First-principles data

According to r2SCAN+rVV10, potassium gold telluride (KAuTe) [P63/mmc] has a V/N of 30 A^3/atom. When it is measured, the volume is 30.36 Å³/atom (diffraction).
At the r²SCAN level, Ag2PbBr4 [Cccm] (no spin) shows a V/N of 30 A^3/atom.
At the r²SCAN level, Li2CdSiO4 [Pmn21] shows a V/N of 11 A^3/atom. Experimentally, Li2CdSiO4 (Pnma) has a volume of 11.11 Å³/atom (diffraction).
At the r2SCAN+rVV10 level, barium hafnium oxide (Ba3HfO5) [P4/mmm] shows a V/N of 18 A^3/atom.
At the r²SCAN level, SrCd3O4 [Cmmm] shows a V/N of 14 A^3/atom.
At the r2SCAN+rVV10 level, Hf2Ru3As2 [R3m] shows a V/N of 16 A^3/atom.
According to r²SCAN, Pb2SnF6 [Aem2] has a V/N of 17 A^3/atom.
According to r²SCAN, KHoIn7 [P4/mmm] has a V/N of 28 A^3/atom.
At the r²SCAN level, SrAuSn3 intermetallic [P4/nmm] shows a V/N of 28 A^3/atom.
According to r²SCAN, Ge3Te2Se [P3m1] has a V/N of 26 A^3/atom.
At the PBE level, lutetium ruthenium hydride (Lu3RuH8) [Pm-3m] shows a V/N of 9 A^3/atom.
At the r²SCAN level, barium calcium antimonide (BaCa2Sb2) [P-3m1] shows a V/N of 39 A^3/atom.
At the r²SCAN level, Zr3TiN4 [R-3m] shows a V/N of 11 A^3/atom.
According to r²SCAN, Pt3CuAl8 intermetallic [Pm-3m] has a V/N of 17 A^3/atom.
At the r²SCAN level, Ag2ZnSiO4 [C222] shows a V/N of 14 A^3/atom. In experiments on Ag2ZnSiO4 (Pc), the volume is 12.98 Å³/atom (diffraction).
According to r2SCAN+rVV10, K2ZnBr4 [P21] has a V/N of 32 A^3/atom. In the lab, it shows a volume of 32.63 Å³/atom (144 K, diffraction).
According to r2SCAN+rVV10, calcium nickel antimonide (CaNiSb) [F-43m] has a V/N of 21 A^3/atom.
At the PBEsol level, TlAlMo2O8 [P-3m1] shows a V/N of 16 A^3/atom.
According to HSE06, mercury tantalum oxide (HgTaO3) [Amm2] has a V/N of 13 A^3/atom.
At the r²SCAN level, Bi(HCO2)3 [R3m] shows a V/N of 10 A^3/atom.
At the r2SCAN+rVV10 level, sodium calcium antimonide (NaCaSb) [P-62m] shows a V/N of 29 A^3/atom.
According to r2SCAN+rVV10, BeF2 [I-43m] has a V/N of 15 A^3/atom. Experiment gives it a volume of 17.24 Å³/atom (diffraction).
According to r²SCAN, cesium potassium hafnium chloride (CsKHfCl6) [P21/m] has a V/N of 30 A^3/atom.
According to r²SCAN, NaInSn6 intermetallic [Fm-3m] has a V/N of 27 A^3/atom.
At the r²SCAN level, Na2H(OH) [Cm] shows a V/N of 11 A^3/atom.
At the r2SCAN+rVV10 level, NbPSe [Immm] shows a V/N of 17 A^3/atom. Experiment gives it a volume of 17.15 Å³/atom (diffraction).
According to r2SCAN+rVV10, KI3Br3 [P1] has a V/N of 38 A^3/atom.
At the PBEsol level, Ca2Pd intermetallic [Pnma] shows a V/N of 26 A^3/atom.
According to r²SCAN, thorium cobalt boride (ThCo2B2) [I4/mmm] has a V/N of 13 A^3/atom.
At the r2SCAN+U level, Na2MnI2Br2 [Cmmm] shows a V/N of 32 A^3/atom.
At the r2SCAN+rVV10 level, scandium ruthenium nitride (Sc7Ru6N2) [I4/mmm] shows a V/N of 15 A^3/atom.
At the r2SCAN+rVV10 level, Li5Hg2Bi5 intermetallic [I4mm] shows a V/N of 23 A^3/atom.